DFT results

- Cs4BiTaBr12 (P-3m1): DFT-PBE average volume per atom 42.6 A^3/atom
- Ni3PSn2Cl (No. 160), -2% strain applied along the [11-20] axis: DFT-PBE DOS near EF (about ±0.2 eV) 0.491 states/eV per atom, energy difference ΔE with respect to the unstrained lattice 1.745 meV/atom, longitudinal stress in uniaxial tension (+) or compression (−) -1.628 GPa
- HfZrO4 (P-4m2), +3% biaxial strain in the (001) plane: PET-OMat-S (machine-learned potential) energy difference ΔE with respect to the unstrained lattice 33.26 meV/atom, mean in-plane stress σ∥ (positive = tensile) 14.76 GPa
- Ti2ZrMoSi4 (No. 6), +3.6% strain applied along the [100] axis: MACE-MPA-0 (machine-learned potential) energy difference ΔE with respect to the unstrained lattice 13.77 meV/atom, longitudinal stress in uniaxial tension (+) or compression (−) 7.871 GPa
- Rb2Se5 (No. 19): DFT-PBE average volume per atom 35.8 A^3/atom [observed: volume = 32.22 Å³/atom (diffraction)]
- MnFePtNi (No. 47), -1.5% strain applied along the [100] axis: TPSS net magnetization 1.85 μ_B/atom
- TiNbN2 (No. 166): DFT-PBEsol average volume per atom 9.9 A^3/atom
- Sc2Zr2Ni4Si7 (No. 139): DFT-PBE average volume per atom 14.3 A^3/atom
- CsRbMnCl4 (No. 107), ferromagnetically ordered: PBE0 largest local spin magnetic moment μ_spin 4.596 μB
- Pb2TiMnO6 (P4/mmm), -2.4% uniaxial strain along [110]: CHGNet 0.3.0 (machine-learned potential) energy difference ΔE with respect to the unstrained lattice 3.827 meV/atom, longitudinal stress in uniaxial tension (+) or compression (−) -4.289 GPa
- TiSi2NbC4 (No. 156), -2.4% (0001) biaxial strain, out-of-plane dimension fixed: PET-OMAD-S (machine-learned potential) energy difference ΔE with respect to the unstrained lattice 19.42 meV/atom, mean in-plane stress σ∥ (positive = tensile) -11.33 GPa
- Co2Ni2Ag (R-3m): DFT-PBEsol DOS near EF (about ±0.2 eV) 1.218 states/eV per atom, near-EF spin polarization -73.93 %, largest local spin magnetic moment μ_spin 1.728 μB
- ordered Ca0.5Sr0.5TaO3 (No. 123): DFT-PBEsol DOS near EF (about ±0.2 eV) 0.233 states/eV per atom, Voigt–Reuss–Hill shear modulus 70.69 GPa, aggregate Young's modulus Y (VRH) 189.8 GPa, elastic stiffness coefficient c11 424.9 GPa, elastic stiffness coefficient c12 86.00 GPa, elastic stiffness coefficient c13 89.85 GPa
- IrMoO5 (Pmma): DFT-PBEsol (remark: without LO-TO splitting) highest phonon wavenumber at q = 0 (without LO–TO splitting) 845 1/cm
- NbMoCN (No. 156): SevenNet-l3i5 (machine-learned potential) (remark: without LO-TO splitting) highest phonon wavenumber at q = 0 (without LO–TO splitting) 525 1/cm
- LuYGa2O6 (No. 44): DFT-r2SCAN (remark: doubtful) orientationally averaged effective hole mass (harmonic average) 1.160 m_e